Na3K2Cl5(100) slab (I4/mmm), film thickness 6.3 Å / PET-OMAD-S (machine-learned potential) / surface energy per unit area: 0.28 J m-2
NiCuAl (P3m1) / PBE / mean density of states in a window of roughly ±0.2 eV centred on E_F: 0.546 states/eV per atom / average v_F: 4.822 10⁵ m/s
B2 GaCo(110) slab (Pm-3m), film thickness 12.2 Å / r²SCAN+rVV10 (remark: doubtful: it includes the strain energy of another functional's geometry) / surface energy per unit area: 2.00 J m-2
copper (Fm-3m) / PBE / mean density of states in a window of roughly ±0.4 eV centred on E_F: 0.334 states/eV per atom / polarization-averaged intraband plasma energy: 8.928 eV / orientationally averaged ρλ figure of merit: 6.764 10⁻¹⁶ Ω m²; vs experiment: plasma energy 9.3 eV (bulk, Drude parameter)
zinc-blende ScN (F-43m) / GW (G0W0@PBE) / calculated energy gap: 3.39 eV; vs experiment: ScN (rock salt, Fm-3m): band gap 1.2 eV (ARPES)
rubidium fluosilicate(110) slab (Fm-3m), film thickness 9.2 Å / r²SCAN / surface energy per unit area: 0.22 J m-2
beta-lutetium pyrosilicate(110) slab, film thickness 5.3 Å / HSE06@PBE / calculated min. direct gap: 5.370 eV; vs experiment: bulk Lu2Si2O7 (C2/m): optical gap 7.15 eV (10 K, exciton peak in synchrotron VUV luminescence excitation)
AsPS3 (P21/c), sheet, 1 layer / PET-OMat-S+D3(BJ) (machine-learned potential) / cleavage energy: 0.31 J m-2